Q: What does HSE06 give for Ta2O5 (C2/m) (+1.5% shear strain between [001] and [010])?
A: The average nearest-neighbor distance is 1.870 Å, the shortest Ta nearest-neighbour distance is 1.847 Å and the longest Ta bond length in the first coordination shell is 2.071 Å.

Measurements on K2SrTa2O7 (I4/mmm) find a volume of 14.42 Å³/atom (diffraction).
Task: estimate the PBEsol result for K2SrTa2O7 (I4/mmm).
Answer: volume per atom 14 A^3/atom

Q: What does PBEsol give for Ir8Si (I4/mmm)?
A: The formation energy is 0.0 eV/atom.

Q: What does RS-DDH give for C4H8N10O8 (P-1)?
A: The theoretical smallest direct gap is 5.257 eV.

Q: What does PBEsol give for ordered MgSn0.5Si0.5As2 (I-4, no. 82) (-1% (100) biaxial strain)?
A: The average electron effective mass is 0.10 m_e.

Q: What does r2SCAN give for Zr6AlSnC2 (Fm-3m)?
A: The formation energy is -0.6 eV/atom.

Q: What does EAM (force field) give for Pt3Ag5 (R-3m, no. 166)?
A: The lowest zone-center optical phonon frequency (negative if imaginary) is 67.75 cm^-1.

Task: estimate the PBEsol result for KLiSn4Br10 (I422) (on the lattice of KLiSn4I10).
Answer: hole effective mass (harmonic mean over directions) 1.788 m_e

Task: estimate the r2SCAN+D3(BJ) result for Al2In4N3As3 (Amm2).
Answer: formation energy 0.0 eV/atom

Q: What does RPA@r2SCAN give for HfH2Se2 (C2/m, no. 12)?
A: The formation energy is -0.9 eV/atom.

Q: What does r2SCAN give for MgPbSn2Se4 (P2/m, no. 10)?
A: The volume per atom is 26 A^3/atom.

Task: estimate the PBEsol result for B2Al2NP3 (P3m1).
Answer: incompressibility 124 GPa

Task: estimate the CHGNet 0.3.0 (machine-learned potential) result for Sb2RuFeO6 (Cm, no. 8) (-4.5% [100] uniaxial strain) (remark: doubtful: it relaxed to a cell whose proportions differ from the given one's by over 8%).
Answer: E_strain 5.097 meV/atom and uniaxial normal stress (compression negative) -2.627 GPa

Q: What does AM05 give for Fe2In3 (P-3m1) (-1% biaxial strain in the (0001) plane)?
A: The theoretical band gap Eg is 0.0 eV.

When Ar (solid, Fm-3m) is measured, the electron mass is 0.5 m_e (from Wannier series of Xe impurity, impurity exciton spectra).
Task: estimate the LDA (VWN) result for hcp Ar (P6_3/mmc, no. 194).
Answer: average electron effective mass 0.60 m_e

Task: estimate the r2SCAN result for CaZnAsH (R-3m).
Answer: average electron effective mass 0.47 m_e

Task: estimate the PET-OMat-S (machine-learned potential) result for SrMnNiGe2 (C2, no. 5).
Answer: volume per atom 19 A^3/atom

Q: What does HSE06 give for Ca2NiPdO6 (R-3) (R-3 order with 100% unlike pairs)?
A: The formation energy is -1.5 eV/atom.

Task: estimate the PET-MAD-S 1.6 (machine-learned potential) result for ordered NbSe0.5S0.5 (Cm, no. 8) (+1% (001) biaxial strain).
Answer: E_strain 2.233 meV/atom and mean in-plane stress σ∥ (positive = tensile) 2.183 GPa

Task: estimate the rev-vdW-DF2 result for HfWSe2Te2 (P3m1) (at 1.5 GPa).
Answer: N(E) within ~0.2 eV of EF 0.306 states/eV per atom

Task: estimate the r2SCAN-L result for Ir2CoAl3 (P4/mmm, no. 123).
Answer: net magnetization 0.1 μB/atom

Measurements on unstrained Sc2S3 (Fddd) find a band gap of 2.8 eV.
Task: estimate the LC-ωPBE result for Sc2S3 (Fddd, no. 70) (-1.6% [001] uniaxial strain).
Answer: theoretical smallest direct gap 6.599 eV

Q: What does PET-MAD-S 1.6 (machine-learned potential) give for CuS (P6_3mc, no. 186)?
A: The relative energy E_rel (reference: C2/m structure) is -66.24 meV/atom.

Task: estimate the HSE06 result for ordered Hg0.8Zn0.2Se0.2Te0.8 (I-4m2, no. 119) (+2% (001) biaxial strain).
Answer: theoretical band gap Eg 0.2 eV